crystal  symmetry  case  functional  remark  result  observed
ZrHf₄STe₉  #8  2D slab, 2 monolayers  rVV10  -  electronic density of states near the Fermi level (within about 0.2 eV) 0.212 states/eV per atom  -
Hg₂CdTe₃  #22  (110) surface plane, film 9.0 angstroms in thickness  HSE06  doubtful: it includes the strain energy of another functional's geometry  surface energy 0.01 J m⁻²  -
CuThKS₃  #63  Cu_{S}⁰ center (5-fold site), 36-atom host supercell  HSEsol  -  calculated largest energy gap near the Fermi level 1.601 eV; calculated electronic gap between occupied and empty levels 0.722 eV; total spin magnetic moment of the cell 1 μ_B; largest on-site spin moment 0.089 μ_B  undoped CuThKS3 (Cmcm): optical gap 2.95 eV (at an unstated temperature, by optical spectroscopy)
Ag₈As  #139  (100) surface plane, film 17.3 angstroms in thickness  r²SCAN+SOC  -  work function 4.10 eV  -
sodium metaniobate  #161  -  r2SCAN  -  orientationally averaged electronic relative permittivity εr,∞ 4.774; directionally averaged long-wavelength refractive index 2.185; optical birefringence (extraordinary minus ordinary) -0.080  -
Sn₃V₂Se₁₀  #12  -  LDA  -  calculated electronic band gap 0.00 eV  -
Ga₂Y₂ICl₇  #1  -  rVV10  -  calculated electronic band gap 2.26 eV  -
M-type GdTaO4  C2/c  (110) surface, 4.8 Å film  HSEsol  -  largest on-site spin moment 6.888 μ_B  -
SrPtSb  P-6m2  (11-20) surface, 9.0 Å film  LDA  -  electronic density of states near the Fermi level (within about 0.2 eV) 0.730 states/eV per atom  -
Al₆Ni₃PtCo₂  #10  -  PBEsol  -  V/N 12.1 A^3/atom  -
Al₃Pd  #62  (100) surface plane, film 13.4 angstroms in thickness  HSE06  doubtful  electronic density of states near the Fermi level (within about 0.2 eV) 0.285 states/eV per atom  -
B2 VRu  Pm-3m  Pb substituting for Ru, 1 in 16  SevenNet-0 (machine-learned potential)  -  ΔE_sub 2.05 eV  -
lanthanum yttriate  #148  -  PBEsol  -  a-axis length 5.953 Å; lattice constant c 15.32 Å  -
Hf3TiS2Se6  C2  -  HSE06+D3  -  a-axis length 12.66 Å; lattice parameter b 7.310 Å; lattice constant c 6.238 Å; density ρ 6.449 g cm⁻³; mean NN distance 2.539 Å; conventional-cell β 90.29 degrees  -
Cu₈Cr  #139  (110) surface plane, film 10.8 angstroms in thickness  HISS  -  work function 4.30 eV  -
Rh2Ga2Ge  P-3m1  (10-10) surface, 14.3 Å film  MACE-MPA-0 (machine-learned potential)  -  surface energy 1.33 J m⁻²  -
NiRhMo₂  #139  -  HSE06  -  calculated electronic band gap 0.00 eV  -
Ga₂ZnMgSr  #119  Li_{Ga} center, 1 out of 10  HISS  -  electronic density of states near the Fermi level (within about 0.4 eV) 0.376 states/eV per atom  -
LiMnZrS4  Imma  -  BEEF-vdW  doubtful: it includes the strain energy of another functional's geometry  E_form -1.24 eV/atom  -
PdYAs  #186  (112̄0) surface plane, film 8.6 angstroms in thickness  PBEsol  -  calculated direct band gap 0.298 eV  -
Zn₄HgMgS₆  #156  Liᵢ⁰ center, 36-atom supercell, referenced to the pure elements  PBEsol  -  defect formation energy 0.11 eV  -
Cs2TeI4  I4/mmm  (101) surface, 6.4 Å film  TASK  -  VBM depth below vacuum 5.17 eV  -
Ba2AgCu  P-1  -  HSE06  -  electronic density of states near the Fermi level (within about 0.4 eV) 0.614 states/eV per atom  -
AlIn₃P₄  #166  (112̄0) surface plane, film 3.8 angstroms in thickness  HSE06  -  electron affinity (EA) 4.47 eV  -
Ta2Ti3C5  R-3m  neutral C vacancy (next to 3 Ta and 3 Ti), 40-atom cell  r2SCAN  -  average outward movement of the atoms coordinating the defect site 0.063 Å; maximum change in position of a host atom 0.070 Å  -
Ru₆WTi₂Ta₃  #44  -  r²SCAN+rVV10+SOC  doubtful: it includes the strain energy of another functional's geometry  E_mix (ref. Ta₅WRu₆ and Ti₅WRu₆, both Immm) 31.32 meV/atom  -
CuMnLi₁₄O₉  #143  -  r2SCAN  -  density ρ 2.631 g cm⁻³; mean NN distance 1.898 Å; a-axis length 5.745 Å; lattice constant c 7.939 Å; mean separation ⟨d⟩ between manganese and its 4 closest neighbors 1.941 Å; mean separation ⟨d⟩ between copper and its 4 closest neighbors 1.995 Å  -
Mo₃VTa₂  #123  (110) surface plane, film 8.9 angstroms in thickness  PBEsol  -  electronic density of states near the Fermi level (within about 0.2 eV) 0.898 states/eV per atom  -
Ag₃MnSe₄  #121  Mo_{Mn} center, 1 out of 4  r2SCAN  -  electronic density of states near the Fermi level (within about 0.4 eV) 0.489 states/eV per atom; electron spin polarization in an energy window around EF 42.78 %; total spin magnetic moment of the cell 7.201 μ_B; largest on-site spin moment 3.622 μ_B  -
ZnSbI  #63  Znᵢ⁰ center, 30-atom supercell, referenced to the pure elements  r²SCAN+D4  -  defect formation energy 1.57 eV  -
ReNbS₄  #2  Ta_{Nb} center, 1 out of 6  HSE06+D3(BJ)  doubtful: the cells may differ in a second way, such as a distortion that only some of them made, so their differences needn't come from the stated change  ΔE_sub -0.18 eV  -
Nb₂Zr₃Ge₃  #193  -  r2SCAN  -  electronic density of states near the Fermi level (within about 0.4 eV) 0.549 states/eV per atom  -